{"formula": "orthorhombic Mo1 O9 W2", "sg": "Cmmm", "xc": "PBE0@PBE", "calculated minimum direct energy gap [eV]": 3.159}
{"formula": "YLuO3", "sg": "R3c", "case": "+1.5% uniaxial strain along [11-20], other dimensions held", "xc": "PBE", "calculated minimum direct energy gap [eV]": 4.536}
{"formula": "Cs2Sr2Cl3Br3", "sg": "P-4m2", "xc": "HSE06@PBE", "calculated minimum direct energy gap [eV]": 5.827}
{"formula": "LaGaO3", "sg": "P63/mmc", "case": "at 3 GPa", "xc": "PBE", "calculated minimum direct energy gap [eV]": 2.810, "experimental value": "LaGaO3 (Pnma) at ambient pressure: band gap = 4.4 eV"}
{"formula": "trigonal Ga1 In1 S1 Se1", "sg": "P3m1", "case": "+2.4% biaxial strain in the (0001) plane", "xc": "LDA", "remark": "doubtful: the gap is so narrow that the bands may be crossed or inverted", "calculated minimum direct energy gap [eV]": 0.190}
{"formula": "orthorhombic Au1 Na2 P1", "sg": "Cmcm", "case": "-0.5% uniaxial strain along [001]", "xc": "mBJ", "calculated minimum direct energy gap [eV]": 1.282}
{"formula": "monoclinic Cd1 O3 Sn1", "sg": "C2/m", "case": "-1% biaxial strain in the (010) plane", "xc": "HSE06@PBE", "calculated minimum direct energy gap [eV]": 2.088, "experimental value": "unstrained Cd1 O3 Sn1 (Pnma): optical gap = 3.0 eV (at an unstated temperature)"}
{"formula": "monoclinic Ca1 Cd1 Mg2 Se4", "sg": "Cm", "case": "+2% biaxial strain in the (001) plane", "xc": "HSE06@PBE", "calculated minimum direct energy gap [eV]": 2.657}
{"formula": "S1 Se1 Sn1", "case": "nanosheet", "xc": "HSEsol", "calculated minimum direct energy gap [eV]": 1.262}
{"formula": "hexagonal Al1 B1 N1 P1", "sg": "P-6m2", "case": "on the lattice of AlBNAs", "xc": "PBE+D3", "calculated minimum direct energy gap [eV]": 0.621}
{"formula": "hexagonal BaTiO3", "sg": "P63/mmc", "case": "-1% biaxial strain in the (0001) plane", "xc": "PBEsol", "calculated minimum direct energy gap [eV]": 1.776, "experimental value": "unstrained BaTiO3 (tetragonal, P4mm): smallest direct gap = 3.13 eV (single crystal, 298 K, from k^2 extrapolation, optical absorption edge)"}
{"formula": "trigonal ordered Mg0.5Zn0.5O", "sg": "P3m1", "case": "-3% uniaxial strain along [0001], other dimensions held", "xc": "PBEsol", "calculated minimum direct energy gap [eV]": 1.779, "experimental value": "Mg0.5Zn0.5O (alloy, P63mc): band gap = 4.5 eV (film)"}
{"formula": "orthorhombic Au2 K1 Li1 S2", "sg": "Amm2", "case": "+0.8% biaxial strain in the (001) plane", "xc": "GW (G0W0@PBE)", "calculated minimum direct energy gap [eV]": 3.126}
{"formula": "hexagonal O4 Si1 Ti1", "sg": "P6_3", "case": "at 12 GPa", "xc": "PBE", "calculated minimum direct energy gap [eV]": 4.561}
{"formula": "C3Si", "sg": "P-4m2", "xc": "HSE06", "calculated minimum direct energy gap [eV]": 3.222}
{"formula": "As2 Te3", "case": "nanosheet, +4.8% biaxial strain in its plane", "xc": "PBE+D3(BJ)", "calculated minimum direct energy gap [eV]": 0.465}